Computed values

Formula; Symmetry; Case; Functional; Remark; Result; experiment
BPC2; P2221; -; RPBE; -; hole mass (harmonic mean over directions) 0.291 m_e; -
cubic PdSe2; -; tellurium substituting for selenium (Te_Se), sublattice concentration 1/16; SevenNet-l3i5 (machine-learned potential); -; substitution energy -0.03 eV; -
Sb2SeTe2; Cm; -; PET-MAD-S 1.6+D3(BJ) (machine-learned potential); -; lowest optical phonon at the zone centre (negative if imaginary) 34.12 cm⁻¹; -
Ti2VPt; Fm-3m; silver substituting for platinum (Ag_Pt), sublattice concentration 1/8; GGA-PBEsol; -; "density of states within about 0.4 eV of the Fermi level 1.022 states/eV per atom; spin polarisation near the Fermi level -29.03 %; net spin moment of the cell 5.922 μB; largest spin moment on one atom 0.794 μB"; -
CuInSSe; Pmm2; neutral missing indium atom (v_In), 32 atoms per supercell; GGA-PBEsol; -; "mean outward shift of the defect site's first shell of neighbours -0.161 Å; largest shift of a host atom 0.290 Å"; -
RuRhGa2(110) surface; Fm-3m; 4.2 Å slab; GGA-PBEsol; -; density of states within about 0.2 eV of the Fermi level 1.271 states/eV per atom; -
Mg2ZnIn; Imm2; -; r²SCAN; -; "density of states within about 0.4 eV of the Fermi level 0.331 states/eV per atom; energy of mixing from MgIn and MgZn in the P-6m2 structure 8.307 meV/atom"; -
Heusler FeCo2Ge; -; -; GGA-PBE; doubtful; "density of states within about 0.2 eV of the Fermi level 0.787 states/eV per atom; spin polarisation near the Fermi level -52.26 %"; -
NiSnAs2(11-20) surface; R3m; 6.0 Å slab; GGA-PBE; -; electron affinity 4.46 eV; -
orthorhombic SiS2; Ibam; -; PBE+D3(BJ); -; "calculated widest gap near the Fermi level 2.627 eV; calculated gap between filled and empty levels 2.627 eV"; -
zircon (ZrSiO4); -; -; r²SCAN; -; calculated band gap 5.24 eV; band gap 6.5 eV (body-centred tetragonal, approximate experimental value)
CoNi4Si10; Immm; -; PW91; -; density of states within about 0.4 eV of the Fermi level 0.228 states/eV per atom; -
LiFe6Ge4; R-3m; -; GGA-PBEsol; -; "lattice constant a 4.958 Å; lattice constant c 19.15 Å; density 7.728 g/cm³; mean distance to the nearest neighbour 2.423 Å; shortest distance between two atoms 2.408 Å"; "a = 5.045, c = 19.66 Å (diffraction); LiFe6Ge4 (monoclinic, C2/m): density 7.1 g/cm³ (directly measured, not X-ray density)"
SnPbTe2; R-3m; -; r2SCANh; -; "calculated widest gap near the Fermi level 0.941 eV; calculated gap between filled and empty levels 0.941 eV"; -
alpha-Ga2O3; R-3c; -; WC; -; calculated band gap 2.68 eV; band gap 5.1 eV (α, corundum)
CoAuAgGa; P4mm; (110) surface, 6.1 Å film; GGA-PBEsol; -; work function 4.73 eV; -
ZrSnTe10; -; sheet; GGA-PBE; -; "mean distance to the nearest neighbour 2.958 Å; height between the outermost atoms 6.562 Å; lattice constant a 3.981 Å; lattice constant b 13.51 Å; mean distance from Zr to its 8 nearest neighbours 2.974 Å; mean distance from Sn to its 8 nearest neighbours 3.321 Å"; -
α-HgI2; P42/nmc; isolated sheet, 2-layer; GLLB-SC; -; mean electron mass 0.32 m_e; -
Sr2SeS(110) surface; P4/mmm; 12.4 Å slab; r²SCAN; -; electron affinity 1.93 eV; -
SnGeSi2O8; P1; B substituting for Si (site 2 of 2), 1 in 4; r²SCAN; doubtful; substitution energy 4.09 eV; -
Pb3BrI5; P3m1; tellurium substituting for iodine (Te_I) (site 1 of 5), sublattice concentration 1/20; optB88-vdW; -; "net spin moment of the cell 1 μB; largest spin moment on one atom 0.251 μB"; -
InSbTe3; R3m; isolated sheet, 1-layer; PET-MAD-S 1.6 (machine-learned potential); doubtful: it includes the strain energy of another functional's geometry; energy of formation -0.25 eV/atom; -
LaYSc2O6; Cm; -; LDA; -; energy of formation -3.82 eV/atom; -
TaVWSi6(110) surface; I4mm; 6.8 Å slab; BLYP; -; work function 3.61 eV; -